Calculated properties

## NiCuAl3 (P3m1)
DFT-PBEsol results
mean atomic volume: 14.0 A^3/atom

## cubic Mn (Fm-3m, cubic)
DFT-PBE results
mean atomic volume: 10.7 A^3/atom
observed: Mn (I-43m): volume 12.21 Å³/atom (298 K, diffraction)